According to r²SCAN+rVV10, Pd2CaAs2 [I4/mmm, #139] has a crystallographic density Dx of 7.16 g/cm^3, an E_compound − E_competing phases of 9 meV atom⁻¹, a cohesive energy per atom of 4.25 eV/atom and a N(EF) of 0.35 per eV per atom. According to r2SCAN, AuSr2As [Fm-3m, #225] has a calculated electronic band gap of 0.8 eV. At the HSE06 level, BiAgP2S6 [P21, #4] shows a calculated direct gap Eg^dir of 2.39 eV. When BiAgP2S6 (P-1) is measured, the band gap is 1.7 eV (powder, 295 K, diffuse reflectance). At the r²SCAN+rVV10, averaged at 300 K level, CrAuTeSe [R3m, #160] shows an average effective mass of holes of 0.42 m₀. At the r²SCAN, of the electrons alone, at long wavelengths level, KC4N3 [Pmmn, #59] shows a refr. index of 1.522 and a n_max − n_min of 0.239. According to r²SCAN+D4, ICl3 [P-1, #2] has a calculated electronic band gap of 1.8 eV. At the PBE level, Li2KAs [Pmmn, #59] shows an enthalpy of formation of -0.6 eV/atom. According to r2SCAN, SrAg2SiS4 [I-42m, #121] has an effective hole mass mh* along the direction of largest mass of 0.841 m₀ and a vertical energy spacing from the valence band edge to the next band below of 1.68 eV. According to r²SCAN+rVV10, Pb4OSe3 [Pmmn, #59] has a crystallographic density Dx of 8.25 g/cm^3, an E_compound − E_competing phases of 55 meV atom⁻¹ and a cohesive energy per atom of 3.69 eV/atom. According to Boltzmann equation in PET-OMat, on a structure that the potential relaxed and DFT didn't, USr2O4S [R-3m, #166] (temperature: 300) has a fractional contribution of the wave-like channel to κph at T = 300 K from the BTE using a machine-learning potential (MLP) of 8 %, a relative contribution of four-phonon processes to the scattering of heat-carrying modes at 300 K, from the Boltzmann transport equation with a machine-learned potential of 7 % and a phonon mean free path at 50% cumulative lattice thermal conductivity at 300 K (BTE, machine-learning potential) of 12.7 nm. At the G0W0 with spin-orbit coupling level, Cs2HgS2 [I4/mmm] shows a calculated electronic band gap of 4.1 eV. According to r2SCAN, RhCuBa2N2 [C2/c, #15] has an enthalpy of formation of -0.4 eV/atom. At the r2SCAN level, PaLiF6 [Fm-3m, #225] shows an enthalpy of formation of -3.8 eV/atom. According to r2SCAN, K3Sc2V3O12 [Ia-3d] has a ν of the most intense IR absorption of 749 cm-1, an IR intensity of the strongest mode of 7074 km/mol per formula unit, a ΣI_IR/V (all modes) of 78.00 km/mol per Å³, a relative contribution of the strongest band to the total infrared intensity of 33 % and a maximum phonon frequency ω_max at the Gamma point (no NAC) of 932 cm-1. According to r²SCAN+rVV10, AuRbS [Cmcm, #63] has a magnetic moment per atom of 0.0 μB per atom. According to vdW-DF3-opt2, PbFCl-type CaBrF [P4/nmm, #129] has a volume of 20 Å3/atom.